Simulation summary

## anatase hafnium(IV) oxide (space group I4<sub>1</sub>/amd)
SevenNet-0 (machine-learned potential) results
compression modulus: 174 GPa
observed: HfO2 (PbCl2 type, Pnma): bulk modulus = 340 GPa

## Co9Cu5 (space group P3m1), -1.6% biaxial strain in the (0001) plane
PBEsol results
mean atomic volume: 10.5 Å³/atom

## ordered Zr<sub>0.25</sub>Ti<sub>0.75</sub>O<sub>2</sub> (space group Immm)
GFN1-xTB (tight binding) results
hole eff. mass (directional harmonic avg.): 0.870 mₑ

## TiMo (space group Pm-3m)
SevenNet-0 (machine-learned potential) results
isotropic shear modulus μ (Hill approximation): 35.09 GPa
Young's modulus (Voigt–Reuss–Hill average): 99.25 GPa
total-energy difference E − E_Cmmm: -97.66 meV/atom
Voigt-Reuss-Hill Poisson ratio ν<sub>VRH</sub>: 0.414
longitudinal wave speed c<sub>L</sub> in a polycrystal: 5.631 km/s
transverse sound velocity v<sub>t</sub> of the polycrystalline aggregate: 2.156 km/s

## FePtAuNi (space group Pmmm), under an applied pressure of 8 GPa
EAM (force field) results
mean atomic volume: 12.8 Å³/atom

## In2BSbAs2 (space group Imm2)
LDA results
calculated E<sub>g</sub>: 0.18 eV

## α-sodium aluminum dioxide, -1.2% biaxial strain parallel to (0001)
GLLB-SC results
remark: doubtful
hole eff. mass (directional harmonic avg.): 1.411 mₑ

## Cd<sub>4</sub>CF<sub>4</sub> (space group I4/mmm)
SevenNet-l3i5 (machine-learned potential) results
lowest ω<sub>opt</sub>(Γ) (< 0 if imaginary): -52.73 1/cm

## MnHgS<sub>2</sub> (space group P-4m2)
PET-OMat-S (machine-learned potential) results
remark: not the ground state
lowest ω<sub>opt</sub>(Γ) (< 0 if imaginary): 42.39 1/cm

## L12 PtFe<sub>3</sub>
PBEsol results
magnetic moment per atom: 2.12 μ_B/atom
observed: saturation moment per atom = 2.2 μB (Cu3Au (L1_2) type, ordered, extrapolated to 0 K, magnetization)

## YInAlN<sub>3</sub> (space group P2<sub>1</sub>)
PBE results
effective mass of electrons: 0.39 mₑ

## wurtzite beryllium telluride (space group P6<sub>3</sub>mc), uniaxial strain ε = -0.75% along [11-20]
PBEsol results
remark: without LO-TO splitting
highest phonon wavenumber at q = 0 (without LO–TO splitting): 512 1/cm
observed: BeTe (F-43m): highest zone-centre phonon = 461 cm⁻¹ (film, Raman scattering)